With WC, we obtain for NaAg4Bi2 [No. 166] a density of states within about 0.2 eV of the Fermi level of 0.283 states/eV per atom.

Calculations on D023 ZrAl3 (pressurized to 5 GPa) with r2SCAN yield a density of states within about 0.2 eV of the Fermi level of 0.248 states/eV per atom and a melting point of 2153 K. Measurements on ZrAl3 (I4/mmm) at ambient pressure find a melting point of 1850 K (roughly).

Calculations on TiAu4 [No. 87] with LDA (remark: doubtful) yield a density of states within about 0.2 eV of the Fermi level of 0.483 states/eV per atom.

Calculations on TiN with PBE yield a density of states within about 0.2 eV of the Fermi level of 0.405 states/eV per atom and a mean Fermi velocity of 7.306 10⁵ m/s.

With LDA, we obtain for NbAl [No. 65] a density of states within about 0.2 eV of the Fermi level of 0.483 states/eV per atom and a mean Fermi velocity of 5.124 10⁵ m/s.

Calculations on Ni3Sn4 [No. 12] (under biaxial strain of -3% in the (100) plane) with PBEsol yield a density of states within about 0.2 eV of the Fermi level of 0.362 states/eV per atom, an energy relative to the unstrained cell of 20.14 meV/atom and a mean in-plane stress, positive in tension of -6.216 GPa.

With PBEsol, we obtain for TiGa3N4 [No. 221] a density of states within about 0.2 eV of the Fermi level of 0.266 states/eV per atom.

With PBEsol, we obtain for TiAl2 [No. 65] (under biaxial strain of -1.2% in the (001) plane) a density of states within about 0.2 eV of the Fermi level of 0.424 states/eV per atom, an energy relative to the unstrained cell of 3.337 meV/atom and a mean in-plane stress, positive in tension of -2.818 GPa.